Calculated properties

Ag3HfF7 (R3m) by r2SCAN → mean electron mass 0.61 electron masses
La4Ag2InGa (R-3m) by r2SCAN → energy of formation -0.5 eV per atom
CaIrO3-type ferric oxide by LDA → net moment 1.4 μB per atom [experimental value: Fe2O3 (γ (maghemite)): saturation moment per atom = 0.478 μB (0 K)]
Ti2ZrMoC4 (C2/m) by r2SCAN → volume 11 Å³ per atom
NbWCo4 (F-43m) by r2SCAN → net moment 1.2 μB per atom
Li2CdGeS4 (I-42m) by PBEsol → energy of formation -0.9 eV per atom
Ba2Au3Se2Te2 (I4/mmm) by HSE06 → density of states within about 0.2 eV of the Fermi level 0.167 states/eV per atom
LiYRhSb (F-43m) by SevenNet-0 (machine-learned potential) → energy of formation -0.8 eV per atom
PtRh4 (I4/m) by SevenNet-0 (machine-learned potential) → lowest optical phonon at the zone centre (negative if imaginary) 98.13 cm⁻¹
O'3-sodium nickel oxide, +1.5% (001) biaxial strain, out-of-plane dimension fixed by PBEsol → density of states within about 0.2 eV of the Fermi level 0.243 states/eV per atom, mean Fermi velocity 1.349 10⁵ m/s, spin polarisation near the Fermi level 83.97 %, largest spin moment on one atom 0.703 μB, energy relative to the unstrained cell 4.150 meV/atom, mean in-plane stress, positive in tension 4.771 GPa [experimental value: unstrained NaNiO2 (monoclinic Jahn-Teller distorted layered structure, C2/m): ordered moment = 1 μB (powder, for Ni, neutron diffraction)]
ZrV2SeS5 (Cm) by HSE06 → largest spin moment on one atom 1.292 μB
Cs2TlAlCl6 (Fm-3m), +1.5% biaxial strain in the (111) plane by DD-PBE0 → calculated band gap 6.1 eV
ThSeF2 (Pmmn) by r2SCAN → hole mass (harmonic mean over directions) 0.520 m_e, shear modulus (Hill average) 46.63 GPa, Young's modulus (Hill average) 123.2 GPa, Poisson's ratio (Hill average) 0.321, longitudinal speed of sound in a polycrystal 4.598 km/s
Mn3Cu (Pmmn) by MACE-MPA-0 (machine-learned potential) → volume 12 Å³ per atom
Sr2HfVO6 (P-1) by r2SCAN → largest spin moment on one atom 0.950 μB
Co2Pt5Ge3Si5 (R3m) by r2SCAN → volume 16 Å³ per atom